Computed values

Q: What does DFT-PBEsol give for A15 GaNb₃ (No. 223)?
A: The V/N is 16.8 A^3/atom.
Experiment gives GaNb3 (Pm-3n) a volume of 17.21 Å³/atom (diffraction).

Task: estimate the DFT-r2SCAN result for a slab model of the (101̄1) surface of Zn₂CaSb₂ (~14 Å thick, outermost Zn replaced by Sn).
Answer: ionisation energy 3.90 eV

Q: What does DFT-PBEsol give for ordered Ga₀.₅Al₀.₅N (No. 156)?
A: The average ε∞ is 5.171, the directionally averaged long-wavelength refractive index is 2.274 and the signed birefringence (nε − nω) is 0.037.
In the lab, Ga0.5Al0.5N (alloy, P63mc) shows an electronic permittivity of 4.4 (film, in the basal plane, infrared ellipsometry).

Task: estimate the PBE+D3(BJ) result for a two-dimensional crystal of WSSe (No. 164) (4 ML).
Answer: ionisation energy 4.44 eV

Q: What does DFT-PBE give for B1 zirconium carbide?
A: The bulk modulus is 223 GPa.
As measured, it has a bulk modulus of 223.1 GPa.

Q: What does DFT-PBE give for a neutral K-on-Rb antisite (site 1 of 2) in Rb3K3Au2O2 (P-4m2) (30-atom cell)?
A: The average outward displacement of the defect's nearest neighbors is -0.079 Å and the maximum change in position of a host atom is 0.079 Å.

Task: estimate the DFT-PBE result for ordered Ba₀.₅Sr₀.₅HfO₃ (No. 44).
Answer: effective mass of electrons 0.59 m₀

Task: estimate the DFT-PBE result for a neutral Ge-on-Ti antisite in Ti2SiGe (P2/m) (under +1.5% of biaxial strain in the (001) plane (on the ordered crystal's own axes), 24-atom cell, from the pure elements) (remark: doubtful: it includes the strain energy of another functional's geometry).
Answer: formation energy E_f 1.78 eV